Calculated properties

[MACE-MPA-0+D3(BJ) (machine-learned potential)] BaSr₂Zr₃O₉ (P3̄m1, No. 164), on the lattice of BaSr2Ti3O9 (remark: without LO-TO splitting): highest zone-center phonon frequency = 1059 cm-1
[MACE-MPA-0 (machine-learned potential)] RbKAu₂ (Fm3̄m, No. 225) (remark: without LO-TO splitting): highest zone-center phonon frequency = 96 cm-1
[MACE-MPA-0 (machine-learned potential)] IrPt (R-3m), +1.5% biaxial strain in the (10-10) plane (remark: without LO-TO splitting): highest zone-center phonon frequency = 163 cm-1
[PBEsol] Mg3Na2P2S (P4/mmm), -2.4% biaxial strain in the (001) plane (remark: without LO-TO splitting): highest zone-center phonon frequency = 384 cm-1
[PET-OMat-S+D3(BJ) (machine-learned potential)] YIn₅N₆ (P3̄m1, No. 164) (remark: without LO-TO splitting): highest zone-center phonon frequency = 564 cm-1
[PET-OMat-S (machine-learned potential)] CoNiSi4 (P4/mmm), -1% uniaxial strain along [001] (remark: without LO-TO splitting): highest zone-center phonon frequency = 391 cm-1
[r2SCAN] dimagnesium silicate (Fd3̄m, No. 227) (remark: without LO-TO splitting): highest zone-center phonon frequency = 833 cm-1; vs experimental value: highest zone-centre phonon = 834 cm⁻¹ (Raman)
[PBEsol] VN (P63/mmc), +1% biaxial strain in the (0001) plane (remark: without LO-TO splitting): highest zone-center phonon frequency = 714 cm-1
[PET-OMAD-S+D3(BJ) (machine-learned potential)] YSc₂N₃ (P3̄m1, No. 164) (remark: without LO-TO splitting): highest zone-center phonon frequency = 650 cm-1
[vdW-DF-C09] 1T-NbTe2 (P-3m1), -1.5% biaxial strain in the (0001) plane (remark: without LO-TO splitting): highest zone-center phonon frequency = 263 cm-1; vs experimental value: unstrained NbTe2 (monoclinic distorted 1T, C2/m): highest zone-centre phonon = 254.1 cm⁻¹ (Raman spectroscopy)
[PET-MAD-S 1.6 (machine-learned potential)] HfZrN₂ (P4/mmm, No. 123), -2% biaxial strain in the (001) plane (remark: without LO-TO splitting): highest zone-center phonon frequency = 545 cm-1
[SevenNet-l3i5+D3(BJ) (machine-learned potential)] InGaPSb (Pmm2, No. 25), -1.2% biaxial strain in the (100) plane (remark: without LO-TO splitting): highest zone-center phonon frequency = 331 cm-1